According to DFT-HSE06, Mg6S3Se2Te [R3m] has a computed lowest direct band-gap energy E_dir of 2.238 eV.
At the evGW0@r2SCAN level, LiAgAlInS4 [I-4] (shear strain of +2.25% between the [001] and [100] directions) shows a computed lowest direct band-gap energy E_dir of 3.494 eV.
According to DFT-r2SCAN, C6H6S6 [P21/c] has a computed lowest direct band-gap energy E_dir of 2.683 eV.
At the evGW0@r2SCAN level, CrVO4-type GaPO4 [Cmcm] (lattice fixed to that of AlPO4) shows a computed lowest direct band-gap energy E_dir of 7.315 eV. Experimentally, unstrained GaPO4 (P3121) has a band gap of 7.1 eV.
At the HSE12 level, AsOF [P21] (biaxial ε∥ = -0.5%, (010) plane) shows a computed lowest direct band-gap energy E_dir of 6.033 eV.
At the DFT-HSE06 level, Ga4Al3PAs6 [R3m] shows a computed lowest direct band-gap energy E_dir of 1.876 eV.
At the WC level, the barium platinum oxide BaPtO3 [P63/mmc] shows a computed lowest direct band-gap energy E_dir of 1.964 eV.
According to rSCAN, K2InSbI6 [R3] has a computed lowest direct band-gap energy E_dir of 1.085 eV.
At the GW (G0W0 from r2SCAN) level, LaCuSeSO8 [P3m1] shows a computed lowest direct band-gap energy E_dir of 2.387 eV.
According to DFT-HSE06, the copper cadmium indium selenide Cu2CdIn2Se5 [Cm] has a computed lowest direct band-gap energy E_dir of 0.622 eV.
At the HSE06@PBE level, InAl3P3Sb [Pmm2] (+2% uniaxial deformation along [001], cell otherwise fixed) shows a computed lowest direct band-gap energy E_dir of 1.548 eV.
At the HSE06+D3(BJ) level, YHBrI [P-3m1] shows a computed lowest direct band-gap energy E_dir of 4.185 eV and a hole effective mass mh* harmonically averaged over directions of 1.319 m_0.